Computed values

NaLiSnTe2 [P4/nmm], start: r²SCAN by GW (G0W0@r²SCAN) -> calculated band gap 1.15 eV
LiMn2F6 [Pc] by r²SCAN+U -> density 3.68 g/cm³, energy above competing phases 13 meV/atom
Ba2TbNbO6 [I4/m] by HSE06 (remark: 4f levels left out) -> calculated band gap 4.70 eV
CeCo4PdP3 [Cmcm] by r²SCAN -> density 7.63 g/cm³, energy above competing phases 101 meV/atom, cohesive energy 4.79 eV/atom, states at Fermi level 0.34 per eV per atom
CsEuBr3 [Pnma] by r²SCAN+rVV10 (remark: the magnetic order is undecided) -> magnetic moment 1.40 μB per atom
Rb2NaCrF5 [P4/mmm] by r²SCAN+U+rVV10 -> formation energy -2.89 eV per atom
Sr3ScAlP4 [C2] by r²SCAN -> density 3.21 g/cm³, energy above competing phases 51 meV/atom, cohesive energy 4.25 eV/atom
ThTi2N4 [Pm] by r²SCAN -> magnetic moment 0.00 μB per atom
MgTiSeCl3 [P3m1] by r²SCAN+U+rVV10 -> volume 22.7 Å³ per atom
BaMn2Ge2 [I4/mmm] by r²SCAN+rVV10 -> calculated band gap 0.00 eV
Rb3Sb2Br9 [P-3m1] by r²SCAN+rVV10 -> formation energy -1.27 eV per atom
Li2CaSiO4 [I-42m], compare: mixture by RPBE -> volume in RPBE 11.14 Å³ per atom, formation energy in RPBE -2.525 eV per atom; vs measured: volume = 10.33 Å³/atom (diffraction)